LaAlTa2O8 (C2), +2% biaxial strain in the (100) plane; MACE-MPA-0 (machine-learned potential); volume 14 Å³/atom
Ge7C (P3m1); SevenNet-0 (machine-learned potential) (remark: doubtful: it relaxed to a cell whose proportions differ from the given one's by over 8%); volume 20 Å³/atom
Sn5Ge11 (P3m1), at 1 GPa; GGA-PBEsol; volume 26 Å³/atom
GaIn3N4 (P-43m); GGA-PBE; volume 15 Å³/atom
paraelectric LiNbO3; WC; volume 11 Å³/atom; vs measured: volume 10.29 Å³/atom (diffraction)
NbRuRhCo (Pmmm), +3% biaxial strain in the (001) plane; PET-OMat-S (machine-learned potential); volume 14 Å³/atom
Heusler Co2MnGa (Fm-3m); DFT-LDA; volume 11 Å³/atom
hexagonal WC (P-6m2); DFT-LDA; volume 10 Å³/atom; vs measured: volume 10.38 Å³/atom (diffraction)
TaSbO5 (Pm); PBE+U; volume 14 Å³/atom
NaMgSb (P4/nmm), -3.6% biaxial strain in the (001) plane; GGA-PBE; volume 26 Å³/atom; vs measured: unstrained NaMgSb (P4/nmm): volume 27.57 Å³/atom (diffraction)
Sr2OI2 (Ibam), +1% biaxial strain in the (100) plane; GGA-PBE; volume 33 Å³/atom; vs measured: unstrained Sr2OI2 (Ibam): volume 31.09 Å³/atom (173 K, diffraction)
CoNiTi2O6 (R3), +2.4% uniaxial strain along [0001]; GGA-PBEsol (remark: not the ground state); volume 10 Å³/atom
Ba2ZrFeO6 (Fm-3m); MACE-MPA-0 (machine-learned potential); volume 14 Å³/atom
Ag2NiSn (Pmm2), +4.5% biaxial strain in the (001) plane; GGA-PBE; volume 18 Å³/atom
NaBa3BiO6 (R-3c); MACE-MPA-0 (machine-learned potential); volume 18 Å³/atom
AlB3N2P2 (P-6m2); GFN1-xTB (tight binding); volume 13 Å³/atom